Within PBEsol, ordered PbTe0.5S0.5 (space group Imma, orthorhombic) is found to have a density of electronic states g(E) within roughly 0.2 eV on either side of the Fermi level of 0.235 states/eV per atom.
BaH2 (space group Fm-3m, cubic) was studied in PBEsol, where its relative energy E_rel (reference: P63/mmc structure) equals 45.68 meV per atom.
Within PBE, Sn2CSiO8 (space group C2, monoclinic) is found to have an a-axis length of 6.892 Å, a b-axis lattice constant of 6.801 Å, a length of lattice vector c of 7.321 Å, a theoretical density of 3.925 g/cm3, an average nearest-neighbour interatomic distance of 1.598 Å and an interaxial angle β in the conventional cell of 90.95 degrees.
Within PBEsol, antiperovskite Co4N is found to have a density of electronic states g(E) within roughly 0.2 eV on either side of the Fermi level of 1.316 states/eV per atom, a spin polarisation near the Fermi level of -78.55 % and a largest single-site spin moment (m_max) of 1.932 μB. In experiments on Co4N (Pm-3m), the ordered moment is 1.43 μB (film, for Co, 300 K, XMCD).